ErTaO4 in #13 by r²SCAN (remark: without LO-TO splitting) → highest zone-center phonon 820 cm-1
Mg2MnSe3 in #44 by r2SCAN+rVV10 (remark: without LO-TO splitting) → highest zone-center phonon 294 cm-1
NiSiO3 in C2/c by r2SCAN+U (remark: without LO-TO splitting) → highest zone-center phonon 1048 cm-1
CuMoO4-III by PBEsol+U (remark: without LO-TO splitting) → highest zone-center phonon 880 cm-1
Bi4Se3S3 in #26 by r2SCAN+rVV10 (remark: without LO-TO splitting) → highest zone-center phonon 280 cm-1
K3Ag3As2 in #166 by r2SCAN+rVV10 (remark: without LO-TO splitting) → highest zone-center phonon 242 cm-1
Sr3B2Se6 in #15 by r2SCAN+rVV10 (remark: without LO-TO splitting) → highest zone-center phonon 764 cm-1
InCr2F6 in #5 by r2SCAN+U (remark: without LO-TO splitting) → highest zone-center phonon 522 cm-1
Cd4Se3S in Pmn21 by r2SCAN+rVV10 (remark: without LO-TO splitting) → highest zone-center phonon 272 cm-1
NaNiH3 in #221 by r²SCAN (remark: without LO-TO splitting) → highest zone-center phonon 1405 cm-1
Rb2Sr(SeO4)2 in #166 by r²SCAN (remark: has imaginary modes; without LO-TO splitting) → highest zone-center phonon 906 cm-1
K2Bi8Se13 in #12 by r2SCAN+rVV10 (remark: without LO-TO splitting) → highest zone-center phonon 195 cm-1
La4SeS5 in #71 by r2SCAN+rVV10 (remark: without LO-TO splitting) → highest zone-center phonon 311 cm-1
GaPO4 in #20 by r²SCAN (remark: without LO-TO splitting) → highest zone-center phonon 1181 cm-1
K4MnMo4O15 in #147 by r2SCAN+U (remark: without LO-TO splitting) → highest zone-center phonon 949 cm-1
MgCrSe2 in #123 by r²SCAN (remark: without LO-TO splitting) → highest zone-center phonon 232 cm-1
MnCrCl6 in #5 by r2SCAN+U+rVV10 (remark: has imaginary modes; without LO-TO splitting) → highest zone-center phonon 373 cm-1
PuBr3-type DyCl3 by r2SCAN+rVV10 (remark: without LO-TO splitting) → highest zone-center phonon 284 cm-1
Nd2WO6 in #19 by r²SCAN (remark: without LO-TO splitting) → highest zone-center phonon 830 cm-1
LiSr2SiO4F in #11 by r²SCAN (remark: without LO-TO splitting) → highest zone-center phonon 985 cm-1
orthorhombic Cu2GeSe3 in #44 by r²SCAN (remark: without LO-TO splitting) → highest zone-center phonon 270 cm-1
Hg2BeTe3 in Cmc21 by r2SCAN+rVV10 (remark: without LO-TO splitting) → highest zone-center phonon 444 cm-1
CuGaGeS4 in #82 by r²SCAN (remark: without LO-TO splitting) → highest zone-center phonon 383 cm-1
InIrF6 in #12 by r2SCAN+rVV10 (remark: without LO-TO splitting) → highest zone-center phonon 635 cm-1
DyAgSn in #186 by r²SCAN (remark: without LO-TO splitting) → highest zone-center phonon 164 cm-1
CN in Pnnm by r²SCAN (remark: without LO-TO splitting) → highest zone-center phonon 1351 cm-1 [experiment: CN (Pbca): highest zone-centre phonon 2340 cm⁻¹ (20 K, Raman spectroscopy)]
Ag2ZnSiTe4 in #82 by r2SCAN+rVV10 (remark: without LO-TO splitting) → highest zone-center phonon 338 cm-1
AgCu5F12 in P-1 by r²SCAN (remark: without LO-TO splitting) → highest zone-center phonon 530 cm-1
NaBa3SbO6 in #167 by r²SCAN (remark: without LO-TO splitting) → highest zone-center phonon 608 cm-1
La5Gd3O12 in #1 by r²SCAN (remark: without LO-TO splitting) → highest zone-center phonon 540 cm-1
Zn(IO3)(OH) in #9 by r2SCAN+rVV10 (remark: without LO-TO splitting) → highest zone-center phonon 3672 cm-1
K2Cr2O7 in #15 by r²SCAN (remark: without LO-TO splitting) → highest zone-center phonon 1014 cm-1